Calculated properties

At the r2SCAN meta-GGA level, Hf3Ni2Os3B2 in Pmma shows a density ρ of 15.47 g/cc, a ΔE vs. competing phases of 21 meV per atom, an atomisation energy per atom of 7.19 eV per atom and a DOS at the Fermi level of 0.26 per eV per atom.
According to r²SCAN+U, VCrKF6 in P63mc has a density ρ of 3.06 g/cc.
At the HSE06 hybrid DFT level, lead bismuth oxyiodide (PbBiO2I) in P4/mmm shows a computed smallest direct band-gap energy E_g,dir of 1.99 eV.
At the r2SCAN meta-GGA level, Zn2Be2Co in I4/mmm (remark: the magnetic order is undecided) shows a net magnetization of 0.00 μ_B/atom.
At the DFT (PBE) level, Mo2VTi in F-43m shows a net magnetization of 0.00 μ_B/atom.
At the HSE06 hybrid DFT level, cristobalite-type boron phosphate in I-4 shows an average volume per atom of 10.7 A^3/atom. When BPO4 (I-4) is measured, the volume is 10.38 Å³/atom (diffraction).
According to r²SCAN+U, V2F5 in C2 (remark: the magnetic order is undecided) has a FM stabilisation energy against the most favourable competing order of 2.7 meV per magnetic atom.
According to r²SCAN+rVV10, CuRbS in P63/mmc has a net magnetization of 0.00 μ_B/atom.
According to DFT (PBE), KLi2AlF6 in C2/m has a computed smallest direct band-gap energy E_g,dir of 7.04 eV.
According to r²SCAN+rVV10, Sr2TlN in P63/mmc has an E_f of -0.61 eV per atom.
According to HSEsol, TlCl2 in I41/a has a computed smallest direct band-gap energy E_g,dir of 3.39 eV, a density ρ of 4.92 g/cc and a ΔE vs. competing phases of -20 meV per atom. In the lab, it shows a density of 4.64 g/cm³ (scheelite type).
At the r²SCAN+U level, V3LiO4 in Pmmm shows a density ρ of 4.95 g/cc, a ΔE vs. competing phases of 6 meV per atom and a DOS at the Fermi level of 0.18 per eV per atom.
At the r2SCAN meta-GGA level, strontium carbonate (SrCO3) in R32 shows a density ρ of 3.38 g/cc and a ΔE vs. competing phases of 58 meV per atom. Experiment gives SrCO3 (strontianite, Pnma) a density of 3.78 g/cm³.
At the r²SCAN+U level, TiNaK2F6 in Immm shows a density ρ of 2.99 g/cc and a ΔE vs. competing phases of -26 meV per atom.
According to r2SCAN meta-GGA, Y4SrBa2O9 in R3c has an average volume per atom of 16.7 A^3/atom.
At the r²SCANh level, TiHf3O8 in Fmm2 shows a computed smallest direct band-gap energy E_g,dir of 4.99 eV, a density ρ of 9.09 g/cc and a ΔE vs. competing phases of 36 meV per atom.
According to r²SCAN+rVV10, Ca2SrBr6 in Pbca has a net magnetization of 0.00 μ_B/atom.
At the r²SCAN+U level, LiNi4O5 in C2/m shows an E_f of -1.32 eV per atom.
According to r²SCAN+rVV10, chromium(II) iodide (CrI2) in Pbcn has an average volume per atom of 31.2 A^3/atom. Experimentally, CrI2 (Cmc21) has a volume of 33.43 Å³/atom (diffraction).
At the r2SCAN meta-GGA level, niobium nitride (NbN) in P-62m shows an average volume per atom of 11.5 A^3/atom. Measurements on NbN (Fm-3m) find a volume of 10.52 Å³/atom (diffraction).
At the r2SCAN meta-GGA level, AlYYbO4 in I4mm shows a net magnetization of 0.00 μ_B/atom.
At the HSE06 hybrid DFT level, TcNiBa2O6 in Fm-3m shows a computed E_gap of 1.20 eV.
At the r2SCAN meta-GGA level, Rb2HfB2O6 in R-3m shows a computed E_gap of 4.59 eV.
According to DFT (PBE), Pd2USi2 in I4/mmm has a density ρ of 9.90 g/cc, a ΔE vs. competing phases of -43 meV per atom, an atomisation energy per atom of 5.20 eV per atom and a DOS at the Fermi level of 1.37 per eV per atom.